First-principles data

IrSF (P42mc) by r2SCAN+rVV10 → cell volume per atom 14.5 Å³ per atom
La3ScAs4 (R3m) by r2SCAN+rVV10 → ρ 5.85 g/cm³, energy above the convex hull of competing phases 52 meV/atom, cohesive energy E_c 5.37 eV/atom, total DOS at the Fermi energy 0.05 per eV per atom
tetragonal CeCoPN (P4/nmm, tetragonal) by r2SCAN+rVV10 → cell volume per atom 13.6 Å³ per atom
Bi2Sb2PoSe2 (R-3m) by r2SCAN+D4 → calculated band-gap energy 0.00 eV
monoclinic Ba3LaCuAs4 (Pc, monoclinic) by DFT (r2SCAN) → formation energy from the elements -1.25 eV/atom
NaRaP (P63/mmc) by DFT (r2SCAN) → relative energy of the half-Heusler phase 22 meV/atom
monoclinic Li2Mn2GeO5 (Cm, monoclinic) by DFT (r2SCAN) → maximum on-site magnetic moment 3.82 μB, saturation magnetization 0.00 T, lowest energy among non-FM spin configurations, referenced to FM -262 meV per magnetic atom
rhombohedral LiSbF6 (R-3, rhombohedral) by r2SCAN+rVV10 → ρ 4.19 g/cm³, energy above the convex hull of competing phases -149 meV/atom, cohesive energy E_c 4.00 eV/atom
tetragonal Mn2IrO6 (P-421m, tetragonal) by r2SCAN+U (remark: the magnetic order is undecided) → magnetic moment per atom 0.01 μB per atom
CrTh2N3 (Immm), j: 0.4, double counting: following, bands: pbesol, kelvin: 600 by PBEsol+DMFT at 600 K with J = 0.4 eV, paramagnetic → calculated paramagnetic-phase band gap from dynamical mean-field theory 0.0 eV, mass enhancement m*/m from DFT+DMFT 2.35, Sommerfeld parameter γ per f.u. in dynamical mean-field theory (DMFT) 24.8 mJ/(mol K²), maximum persistent local moment μ_loc (one Cartesian component, paramagnetic DMFT) 1.25 μB, largest instantaneous local magnetic moment along one axis from DMFT 2.13 μB
monoclinic MgMoCo (Pm, monoclinic) by DFT (r2SCAN) → ρ 6.04 g/cm³, energy above the convex hull of competing phases 85 meV/atom, cohesive energy E_c 3.94 eV/atom, total DOS at the Fermi energy 0.57 per eV per atom
orthorhombic SrAgAuGe (Pmm2, orthorhombic) by DFT (r2SCAN) → magnetic moment per atom 0.00 μB per atom
SrCaSi2F12 (P2) by hybrid DFT (HSE06) → calculated minimum direct band gap 9.93 eV
triclinic BaY2WTe6 (P-1, triclinic) by DFT (r2SCAN) → formation energy from the elements -1.25 eV/atom
LiFeP2O7 (P-1) by r2SCAN+U → cell volume per atom 11.5 Å³ per atom; vs experiment: LiFeP2O7 (P21): volume 11.51 Å³/atom (diffraction)
monoclinic GdSc3O6 (P21/m, monoclinic) by DFT (r2SCAN) → magnetic moment per atom 0.00 μB per atom
monoclinic Sr2Zn2SiN4 (C2/c, monoclinic) by DFT (r2SCAN) → calculated band-gap energy 1.90 eV
Li4CoFeS4 (I-4) by a learned potential, on a structure that the potential relaxed and DFT didn't → MLIP-relaxed volume (no DFT relaxation) 17.06 Å³ per atom, E_f (MLIP energy and geometry, not DFT-relaxed) -1.047 eV/atom, ΔE_MLIP vs. competing phases (MLIP-relaxed, not DFT-relaxed) 87 meV/atom
rhombohedral CdSn2As2 (R-3m, rhombohedral) by r2SCAN+rVV10 → cell volume per atom 24.7 Å³ per atom
monoclinic RbFeSiO4 (P21/c, monoclinic) by r2SCAN+U → formation energy from the elements -2.44 eV/atom
hexagonal Na2FeAlMo2O10 (P-6m2, hexagonal) by r2SCAN+U → maximum on-site magnetic moment 3.84 μB, saturation magnetization 0.00 T, lowest energy among non-FM spin configurations, referenced to FM -223 meV per magnetic atom
tetragonal CuSn2Bi3 (P4/mmm, tetragonal) by r2SCAN+rVV10 → formation energy from the elements 0.26 eV/atom
rhombohedral MgSc2ZrO6 (R3, rhombohedral) by DFT (r2SCAN) → formation energy from the elements -3.59 eV/atom
cubic CsTlCrGeBr6 (F-43m, cubic) by r2SCAN+rVV10 → cell volume per atom 30.5 Å³ per atom